First-principles data

HSE06 gives Sc₂Co (I4/mcm, no. 140) (on the lattice of Nb2Co) a min. optical phonon freq. at Γ (imag. as negative) of 98.96 cm^-1. SCAN predicts that LiScPtSi (F-43m) (+1% biaxial strain in the (001) plane) has a calculated minimum direct band gap of 1.722 eV. mBEEF predicts that BeZnSeTe (R3m, no. 160) has an enthalpy of formation of -0.63 eV per atom. PET-OMat-S+D3(BJ) (machine-learned potential) predicts that NiAgC4N4 (Cmcm) has a highest zone-center phonon frequency of the computed cell of 2240 cm^-1. PBEsol gives Ta₂Se₃ (P2₁/m, no. 11) (-1.2% biaxial strain in the (100) plane) a min. optical phonon freq. at Γ (imag. as negative) of 81.53 cm^-1. r²SCAN+rVV10 gives Ir₂Ni (P3̄m1, no. 164) (+1% uniaxial strain along [11-20]) an average volume per atom of 13.1 Å^3/atom. LDA predicts that SrMn2Sb2 (P-3m1) (remark: not the ground state) has a net spin moment of 0.93 Bohr magnetons per atom. RS-DDH gives Rb₂ZrCl₄Br₂ (I4/mmm, no. 139) a calculated band-gap energy of 5.71 eV. As measured, Rb2ZrCl4Br2 (alloy, Fm-3m) has an optical gap of 3.78 eV (optical band gap). BEEF-vdW gives Ni₃Si (Pm3̄m, no. 221) a min. optical phonon freq. at Γ (imag. as negative) of 190.4 cm^-1. r2SCAN gives NaAg₂BiBr₃Cl₃ (P1, no. 1) an average volume per atom of 28.2 Å^3/atom. r2SCAN predicts that AuGaSe₂ (R3̄m, no. 166) has an average volume per atom of 23.7 Å^3/atom. PET-MAD-S 1.6 (machine-learned potential) gives BaMg2Cu2 (I4/mmm) (remark: without LO-TO splitting) a maximum zone-center phonon frequency (no LO-TO splitting) of 239 cm^-1. HSE06 predicts that CaSnO₂ (Pmmn, no. 59) has a calculated band-gap energy of 1.23 eV. PBEsol predicts that ScCuSe₂ (P4̄2₁m, no. 113) (on the lattice of ScCuS2) (remark: without LO-TO splitting) has a maximum zone-center phonon frequency (no LO-TO splitting) of 325 cm^-1. r2SCAN gives Hf5BN4 (I4/m) (at 1.5 GPa) a near-Fermi-level density of states (DOS, window half-width ≈ 0.2 eV) of 0.242 states/eV per atom. SevenNet-l3i5 (machine-learned potential) gives Sn₃Si₂ (Imm2, no. 44) (+1% uniaxial strain along [010]) an average volume per atom of 29.2 Å^3/atom. PBEsol gives Hf2Nb2In (I4/mmm) an average volume per atom of 19.7 Å^3/atom. AM05 gives Al4InNPAs3 (Cm) a calculated band-gap energy of 0.70 eV. OFR2 gives ScCo₂Sn (Fm3̄m, no. 225) (at 10 GPa) a net spin moment of 0.26 Bohr magnetons per atom. Measurements on ScCo2Sn (Fm-3m) at ambient pressure find a saturation moment per atom of 0.255 μB (at 4.2 or 5 K). PET-MAD-S 1.6 (machine-learned potential) gives CsRbLi₄Br₆ (C2/m, no. 12) a Hill shear modulus of 8.84 GPa, an aggregate Young's modulus Y (VRH) of 23.20 GPa, an isotropic Poisson ratio (VRH) of 0.312, a longitudinal sound speed in the polycrystalline material of 3.029 km s⁻¹, a shear sound speed (polycrystalline) of 1.583 km s⁻¹ and a Debye temperature ΘD from the average sound velocity of 172.7 K. HSE06+D3 predicts that MgAl₂Se₄ (R3̄m, no. 166) has a calculated band-gap energy of 2.15 eV. r²SCAN+D3(BJ) gives Ba₂SH₂ (P3̄m1, no. 164) (at 6 GPa) a min. optical phonon freq. at Γ (imag. as negative) of 82.71 cm^-1, a direction-averaged optical dielectric constant of 4.217, a n_avg (long-wavelength limit, mean over directions) of 2.054 and an extraordinary minus ordinary refractive index of 0.009. PBEsol predicts that Ir₃In (I4/mmm, no. 139) has a Debye temperature ΘD from the average sound velocity of 347.7 K. PBEsol+D3 predicts that SOI₂ (P2₁/m, no. 11) has an enthalpy of formation of -0.61 eV per atom. PBEsol gives ZrZnGa (F-43m) an average volume per atom of 18.3 Å^3/atom. HSE06 gives Mg₃ZnS₂Se₂ (R3m, no. 160) a calculated minimum direct band gap of 3.172 eV. PBEsol predicts that Bi₃SbIn₄O₁₂ (Pm, no. 6) has a direction-averaged optical dielectric constant of 6.412 and a n_avg (long-wavelength limit, mean over directions) of 2.532. PBEsol predicts that BiSbSiO5 (Cm) has a volumetric mass density of 6.678 g cm⁻³, a nearest-neighbor distance averaged over all atoms of 1.860 Å, an a-axis length of 5.398 Å, a cell length b of 15.17 Å, a lattice constant c of 5.331 Å and a ∠(a, c) of the conventional cell of 91.08 °. HSE06 gives V6Mo3MnCr2 (Cmmm) (-1.2% uniaxial strain along [010]) a near-Fermi-level density of states (DOS, window half-width ≈ 0.4 eV) of 0.585 states/eV per atom. PBEsol predicts that Sc₄InAlN₆ (Amm2, no. 38) (remark: doubtful) has a directionally averaged hole effective mass (harmonic mean) of 0.339 m0. r2SCAN gives Rb2MgSiS4 (I-42m) an average volume per atom of 25.5 Å^3/atom. r2SCAN predicts that CdGaSbTe (R3m, no. 160) (+2.25% biaxial strain in the (0001) plane) (remark: without LO-TO splitting) has a maximum zone-center phonon frequency (no LO-TO splitting) of 191 cm^-1.